Calculated properties

r2SCAN meta-GGA gives a (010)-oriented WMoGeSi3 surface (Amm2, #38) (6.9 Å thick film) a vacuum work function of 4.28 eV.
DFT (PBEsol) gives a (110)-oriented CoFe surface (Pm-3m, #221) (5.9 Å thick film) a vacuum work function of 4.99 eV.
MS2 predicts that a (10-10)-oriented NiAs-type vanadium phosphide surface (5.4 Å thick film) has a vacuum work function of 4.93 eV.
r2SCAN meta-GGA predicts that a (100)-oriented orthorhombic tungsten phosphide surface (5.7 Å thick film) has a vacuum work function of 5.10 eV.
PBE+D4 gives a (11-20)-oriented Au3AgIn surface (P3m1, #156) (9.2 Å thick film) a vacuum work function of 4.62 eV.
When the (001) surface of Fe (Im-3m) is measured, the work function is 4.67 eV ((001) face). DFT (PBEsol) gives the (001) surface of bcc Fe (Im-3m) (8.4 Å film) a vacuum work function of 4.04 eV.
When TaS2 (P63/mmc) is measured, the work function is 5.6 eV. DFT-LDA gives an ultrathin sheet of 2H-tantalum disulfide (1L nanosheet) a vacuum work function of 6.16 eV.
DFT (PBE) gives a (110)-oriented Fe2PtPd surface (P4/mmm, #123) (7.7 Å thick film) a vacuum work function of 4.72 eV.
DFT (PBEsol) predicts that the (100) surface of PdNiSi2 (P21) (13.5 Å film) has a vacuum work function of 4.93 eV.
r2SCAN meta-GGA predicts that an ultrathin sheet of α-silver(II) fluoride (Pbca, #61) (1L nanosheet) has a vacuum work function of 7.26 eV.
DFT (PBEsol) gives a (010)-oriented FeTeS surface (Pmn2_1, #31) (9.7 Å thick film) (remark: doubtful) a vacuum work function of 4.89 eV.
DFT (PBEsol) predicts that the (10-10) surface of NiAs-type CrSb (P63/mmc) (6.8 Å film) has a vacuum work function of 4.84 eV.